Calculated properties

Ti₅Pd in P4/mmm, tetragonal, -0.8% uniaxial deformation along [001] | r2SCAN | mean strain normal to the load axis 0.332 %
YScSb in P4/nmm, tetragonal | HSE06 (remark: doubtful: it includes the strain energy of another functional's geometry) | formation energy per atom -1.03 eV per atom
IrCoAl₂ in P4/mmm, tetragonal | SCAN | density of electronic states g(E) within roughly 0.2 eV on either side of the Fermi level 0.223 states/eV per atom | mean Fermi velocity ⟨vF⟩ 6.264 10⁵ m/s | degree of spin polarisation around EF 35.13 % | maximum atom-resolved spin moment 0.649 μB
orthorhombic Bi₂S₃, at 2 GPa | HSE06+D3(BJ) | calculated band gap 1.86 eV [experiment: Bi2S3 (orthorhombic, Pnma) at ambient pressure: band gap 1.3 eV]
GdH3 in P63/mmc | PBEsol+SOC | density of electronic states g(E) within roughly 0.2 eV on either side of the Fermi level 0.039 states/eV per atom | maximum atom-resolved spin moment 6.758 μB | largest orbital moment magnitude on any atom 0.015 μB
Mg₂TiO₄ in P3̄m1, trigonal | SevenNet-l3i5+D3(BJ) (machine-learned potential) | cell volume per atom 11.3 Å^3/atom
InMgSb in R3m, -3.6% biaxial strain in the (0001) plane | PBEsol | density of electronic states g(E) within roughly 0.2 eV on either side of the Fermi level 0.347 states/eV per atom | ΔE vs. the undeformed cell 12.52 meV per atom | average in-plane stress (tensile positive) -2.218 GPa
TaRhAuZn in I4̄m2, tetragonal | BEEF-vdW | density of electronic states g(E) within roughly 0.2 eV on either side of the Fermi level 1.038 states/eV per atom | mean Fermi velocity ⟨vF⟩ 2.040 10⁵ m/s
BiSbO2Se in Cmmm, -2.25% biaxial strain in the (001) plane, other dimensions held | r2SCAN | mean nearest-neighbour distance 2.412 Å | shortest Bi–neighbor distance in the first coordination shell 2.340 Å | longest Bi bond length in the first coordination shell 2.340 Å
KNa₂Ag₃O₆ in C2/m, monoclinic | r2SCAN | density ρ 5.018 g cm⁻³ | mean nearest-neighbour distance 2.158 Å | a 8.917 Å | cell length b 11.33 Å | c-axis lattice parameter 7.319 Å | β (conventional cell) 115.4 deg
NaHgN₃O₆ in R3, rhombohedral | BEEF-vdW | calculated smallest direct gap 1.379 eV
MgLa₂CoCu in P4/mmm, tetragonal | MACE-MPA-0 (machine-learned potential) | C44 10.42 GPa | Poisson's ratio (Voigt–Reuss–Hill average) 0.337 | isotropic aggregate VP 3.276 km/s | S-wave velocity of the polycrystalline material 1.624 km/s | θD from the mean sound velocity 182.1 K
FeCo₃Au₃ in Cm, monoclinic, -3% uniaxial deformation along [100] | HSE06 | magnetic moment per atom 1.32 μB per atom
CuIrAl₁₀ in Pmmm, orthorhombic, [010]–[001] shear strain: +2.25% | v2-sregTM | density of electronic states g(E) within roughly 0.4 eV on either side of the Fermi level 0.333 states/eV per atom
NbNi₅ in C2/m, monoclinic | PBEsol | compression modulus 232 GPa
CaAgAs in P6̄m2, hexagonal | r2SCAN | C13 15.93 GPa | C33 92.30 GPa | C44 15.91 GPa | Poisson's ratio (Voigt–Reuss–Hill average) 0.312 | isotropic aggregate VP 4.200 km/s | S-wave velocity of the polycrystalline material 2.196 km/s